Computed values

r2SCAN meta-GGA gives NiIn2SnBi (P3m1) an average DOS within approximately ±0.2 eV of the Fermi level of 0.479 states/eV per atom.

r²SCAN+rVV10 predicts that TiMnTe4 (P-3m1) (+2.25% shear deformation between [11-20] and [0001]) has an average DOS within approximately ±0.2 eV of the Fermi level of 0.489 states/eV per atom, a spin polarization near E_F of 53.30 %, a maximum local spin moment of 3.621 Bohr magnetons, an E_strain of 0.452 meV per atom and a shear stress of 0.237 GPa.

In the lab, LaMnSi (P4/nmm) shows an ordered moment of 3.27 μB (for Mn, at 1.4 K, by neutron diffraction, on a polycrystal). WC gives LaMnSi (P4/nmm) (keeping the LaMnGe lattice) an average DOS within approximately ±0.2 eV of the Fermi level of 0.902 states/eV per atom, a spin polarization near E_F of -70.70 % and a maximum local spin moment of 1.750 Bohr magnetons.

r2SCAN meta-GGA predicts that Sc4PAsBi2 (P2/m) (+1.8% shear deformation between [010] and [001]) has an average DOS within approximately ±0.2 eV of the Fermi level of 0.221 states/eV per atom, an E_strain of 1.171 meV per atom and a shear stress of 0.888 GPa.

HSE12s predicts that CaIrP (P-6m2) has an average DOS within approximately ±0.2 eV of the Fermi level of 0.522 states/eV per atom and a mean Fermi velocity ⟨v_F⟩ of 5.942 10⁵ m/s.

DFT (PBEsol) predicts that TaCuGe (P6_3/mmc) has an average DOS within approximately ±0.2 eV of the Fermi level of 0.681 states/eV per atom, a stiffness matrix element C11 of 204.5 GPa, a stiffness matrix element C12 of 207.5 GPa, a stiffness matrix element C13 of 154.9 GPa, a stiffness matrix element C33 of 246.1 GPa and a stiffness matrix element C44 of 95.46 GPa.

HSE06 hybrid DFT predicts that BaTiAs2 (P6_3/mmc) (ε_biax = +1.2% in the (0001) plane) has an average DOS within approximately ±0.2 eV of the Fermi level of 0.168 states/eV per atom, an E_strain of 2.491 meV per atom and an average in-plane stress (tensile positive) of 1.254 GPa.

DFT (PBEsol) gives W2IrPt (Cmmm) an average DOS within approximately ±0.2 eV of the Fermi level of 0.595 states/eV per atom, a mean Fermi velocity ⟨v_F⟩ of 4.734 10⁵ m/s, a Hill-averaged shear modulus G_H of 192.7 GPa, a VRH Young's modulus of 488.2 GPa, an isotropic Poisson ratio (VRH) of 0.267 and a polycrystalline P-wave velocity of 5.365 km/s.

LDA (VWN) gives PdGeTe4 (P2/m) an average DOS within approximately ±0.2 eV of the Fermi level of 0.555 states/eV per atom.

BEEF-vdW predicts that TiNb3C2P2 (P3m1) has an average DOS within approximately ±0.2 eV of the Fermi level of 0.276 states/eV per atom.

DFT-LDA gives NiZnGa (Pmmm) an average DOS within approximately ±0.2 eV of the Fermi level of 0.365 states/eV per atom and a mean Fermi velocity ⟨v_F⟩ of 7.300 10⁵ m/s.

r²SCAN+D4 gives SrGaB2O6 (R-3) (ε_biax = +0.5% in the (0001) plane) an average DOS within approximately ±0.2 eV of the Fermi level of 0.733 states/eV per atom, an E_strain of 0.373 meV per atom and an average in-plane stress (tensile positive) of 1.015 GPa.

HSE06 hybrid DFT predicts that SrMnCuP2 (I-4m2) (remark: not the ground state) has an average DOS within approximately ±0.2 eV of the Fermi level of 0.193 states/eV per atom, a spin polarization near E_F of 99.97 % and a maximum local spin moment of 4.073 Bohr magnetons.

HSE06 hybrid DFT predicts that TaMo3CN3 (P3m1) has an average DOS within approximately ±0.2 eV of the Fermi level of 0.384 states/eV per atom.

optB86b-vdW gives HfRhPtAu (Pmmm) an average DOS within approximately ±0.2 eV of the Fermi level of 0.100 states/eV per atom.

WC gives ReFe2In (Fm-3m) an average DOS within approximately ±0.2 eV of the Fermi level of 1.128 states/eV per atom, a mean Fermi velocity ⟨v_F⟩ of 2.060 10⁵ m/s, a spin polarization near E_F of 33.82 % and a maximum local spin moment of 1.092 Bohr magnetons.